DFT results

optB88-vdW predicts that KNi2P2Sb2 (Immm) ([010], [001] shear strain component = +1.5%) has a DOS near E_F (about ±0.2 eV) of 0.428 states/eV per atom.
BLYP predicts that Hf3Ru2Ti (Amm2) (remark: doubtful: it includes the strain energy of another functional's geometry) has a ΔE_f of -0.45 eV per atom.
DFT (r2SCAN) gives PbTa3 (I-42m) a DOS near E_F (about ±0.4 eV) of 0.526 states/eV per atom.
r2SCAN+D3(BJ) gives MoS8Sn2Ti (P2/m) a mass density of 4.198 g/cm3, an average nearest-neighbour interatomic distance of 2.448 Å, an a of 5.691 Å, a lattice parameter b of 7.006 Å, a lattice parameter c of 6.326 Å and a β (conventional cell) of 90.39 degrees.
TM gives CuClI (P1) (P1 order with 50% unlike pairs) (remark: doubtful: it includes the strain energy of another functional's geometry) a ΔE_f of -0.41 eV per atom.
DFT (r2SCAN) gives AsBiSb2Sc4 (P2/m) (external pressure of 1 GPa) a DOS near E_F (about ±0.2 eV) of 0.142 states/eV per atom.
hybrid DFT (HSE06) gives Mo4Ti5 (P-3m1) ((10-10) in-plane biaxial strain of -1.2%) a calculated band gap E_g of 0.00 eV.
DFT-PBEsol predicts that As3Nb2P3Ta3V (C2) has an average volume per atom of 16.0 Å^3/atom.
revTPSS gives MoIr3 (P63/mmc) (+3% uniaxial strain along [1-100]) an average volume per atom of 14.5 Å^3/atom. In experiments on unstrained MoIr3 (P63/mmc), the volume is 14.29 Å³/atom (diffraction).
rVV10 gives C14H24Ge2 (C2/m) (remark: doubtful) a m_h* (harmonic average over directions) of 2.572 mₑ.
DFT-PBEsol gives BaAl4O7 (C2/c) (+3.6% uniaxial strain along [001], other dimensions held) an applied uniaxial stress (σ > 0 for tension) of 6.628 GPa.
rVV10 predicts that S6SnTaTi (P3m1) (uniaxial strain ε = +0.5% along [11-20]) has an average volume per atom of 21.1 Å^3/atom.
DFT (LDA) predicts that C5TiV4 (R-3m) (external pressure of 3 GPa) has a DOS near E_F (about ±0.2 eV) of 0.427 states/eV per atom.
HSE12 gives Nb2Ni5Ta2 (Immm) a DOS near E_F (about ±0.2 eV) of 0.528 states/eV per atom.
WC gives Cu5PtTaTi (Pmm2) ((001) in-plane biaxial strain of -2.4%) a calculated band gap E_g of 0.00 eV.
DFT (LDA) gives Pd2PtNi3 (R-3m) a DOS near E_F (about ±0.4 eV) of 1.602 states/eV per atom, a spin polarization near E_F of -53.10 % and a largest on-site spin moment of 0.777 Bohr magnetons.